Calculations on Ru1 Se1 Te1 (Fdd2) with r²SCAN yield a mh* along a of 0.38 m₀, an effective mass of holes in the c direction of 0.82 m₀ and a mh* (∥ b) of 1.0 m₀. With r²SCAN, we obtain for Mg1 Pd1 Pt4 Sb1 (P4/mmm) an elastic constant C11 of 246 GPa, an elastic constant C12 of 150 GPa, an elastic constant C13 of 147 GPa, an elastic constant C33 of 240 GPa, an elastic constant C44 of 79.1 GPa and an elastic constant C66 of 105 GPa. Calculations on Ag1 Y6 Zn3 (P21/m) with r²SCAN yield an yttrium 4d density of states at the Fermi energy per eV per yttrium atom of 1.00, a silver 4d density of states at the Fermi energy per eV per silver atom of 0.043 and a zinc 3d density of states at the Fermi energy per eV per zinc atom of 0.016. With r²SCAN, we obtain for La2 Mg1 Pd3 Sn4 (P-4m2) a NN Pd–Sn separation of 2.63 Å, a NN Mg–Sn separation of 2.79 Å and a NN La–Sn separation of 3.44 Å. With r²SCAN+rVV10, we obtain for Rb3 S8 Ti1 U3 (R-3m) a NN Ti–S separation of 2.61 Å, a NN U–S separation of 2.75 Å and a NN Rb–S separation of 3.28 Å. Calculations on Mo1 Rh2 Zr3 (P-3m1) with r²SCAN yield a mean atoms-in-molecules (AIM) charge on Zr of 1.43 e, a mean atoms-in-molecules (AIM) charge on Mo of -1.04 e and a mean atoms-in-molecules (AIM) charge on Rh of -1.63 e. Calculations on rock-salt GdSb with r²SCAN+rVV10 yield an average volume per atom of 30 Å³/atom. When it is measured, the volume is 30.04 Å³/atom (diffraction). Calculations on O8 Rb1 Ru1 S2 (C2/m) with r²SCAN yield an E(VB) − E(VB−1) in the spin channel of the valence-band maximum of 0.30 eV. With r²SCAN, we obtain for Hf2GaSb3 (P-4m2) a real part ε1 of the complex permittivity for 633 nm light of 9.9 and an imaginary part of the dielectric function at 633 nm of 15. With r²SCAN, we obtain for Ga3 Hf1 Ir2 Ni1 Zr2 (Amm2) a compression modulus of 171 GPa. With r²SCAN, we obtain for Ga2 Ir1 Ru1 (P4/mmm) a C_abs/V of a small sphere in water (400–700 nm) of 15 μm²/μm³ and a C_abs/V of a small sphere in water (700–1350 nm) of 10 μm²/μm³. With r²SCAN, we obtain for Cu1 N1 Ti2 (Cmcm) a mean atoms-in-molecules (AIM) charge on Ti of 1.44 e, a mean atoms-in-molecules (AIM) charge on Cu of -0.97 e and a mean atoms-in-molecules (AIM) charge on N of -1.92 e. With r²SCAN, we obtain for Al1 Cu2 (Cmcm) an unscreened free-electron (Drude) plasma energy of 7.85 eV, a minimum Drude plasma frequency over polarization directions of 7.61 eV, a lowest plasmon energy of 15.60 eV, a −Re(ε)/Im(ε) at a wavelength of 633 nm of 0.14, a total solar absorptance of an opaque surface of 30 % and a T_vis of a 10 nm film of 29 %. Calculations on Pd2 Rb2 S4 U1 (C2/m) with r²SCAN yield a NN Pd–S separation of 2.39 Å, a NN U–S separation of 2.64 Å and a NN Rb–S separation of 3.36 Å. Calculations on Hf1 Rb3 S8 Y3 (R-3m) with r²SCAN+rVV10 yield a ΔE(VB1–VB2) of 0.00 eV. With r²SCAN, we obtain for Bi1 Li1 Mg1 O4 (Imma) an effective mass of electrons of 0.41 m₀.